Formula	Space group	System	Method	Remark	Result	measured
InCuBrI3	P1	Cl_{I} center (site 3 of 3), 1 in every 15 substituted	DD-RSH-CAM	-	calculated maximum gap around the Fermi energy 4.246 eV; calculated energy separation between the highest filled and lowest empty states 4.246 eV	-
Rh4Ir5 (001) surface	Immm	thickness t = 22.8 Å	PBEsol	-	E_surf 3.22 J m⁻²	-
VSi2O6 (001) surface	C2/c	thickness t = 10.0 Å	r2SCAN+rVV10	doubtful: it includes the strain energy of another functional's geometry	E_surf 1.82 J m⁻²	-
Al3Pt2	P-3m1	Sc_{Al} center (6-fold site), 1 in every 18 substituted	r²SCAN	-	lattice parameter a 4.242 angstrom; c lattice constant 5.199 angstrom; mean dopant–neighbour distance over the 6 closest atoms 2.664 angstrom; relative variation of the volume per atom 1.683 %	-
Al4GaInSb6	Pm	Pb_{In} center, 1 in every 4 substituted	r2SCAN+rVV10	doubtful	energy of substitution 1.27 eV	-
BiAgSrSe3	P21/m	Sn_{Bi} center, 1 in every 4 substituted	HSE06	-	energy of substitution 0.50 eV	-
KRbSb2S4	C2	Ge_{Sb} center (site 2 of 2), 1 in every 8 substituted	LDA	-	net spin magnetization integrated over the cell 1 μB; largest local magnetic moment (spin contribution) 0.300 μB	-
GaInS3	Cmc21	free-standing 2D crystal, 2L	HSE06+D3(BJ)	-	calculated VBM–CBM gap 3.03 eV	bulk GaInS3 (P61): band gap = 2.73 eV (imaging spectroscopic ellipsometry)
BaNiF6	R-3m	(11-20) surface, 11.0 Å film	SG4	doubtful: it includes the strain energy of another functional's geometry	E_surf 0.18 J m⁻²	-
Ga3InP2Sb2	C2	-	PBEsol	-	m_e* 0.04 mₑ	-
ZrSe2Br2	P-1	free-standing 2D crystal, number of layers: 1	HSE06+D3	-	CBM depth below vacuum 4.15 eV	-
AlGa5N5P	Cm	P_{N}^{0} center (site 5 of 5), supercell of 36 atoms	r²SCAN	-	mean outward relaxation of the nearest neighbours around the defect 0.256 angstrom; maximum change in position of a host atom 0.279 angstrom	-